First-principles data

Calculations on Ti2WPd [P4/mmm] with r2SCAN yield a volume of 16 Å³ per atom.
With PBEsol, we obtain for In3Se4 [R-3m] a volume of 25 Å³ per atom.
Calculations on strontium aluminate (SrAl2O4) [Fd-3m] with HSE06 yield a volume of 12 Å³ per atom. Measurements on SrAl2O4 (P21) find a volume of 13.71 Å³/atom (diffraction).
With r2SCAN, we obtain for CeRuAl [Pnma] a volume of 19 Å³ per atom.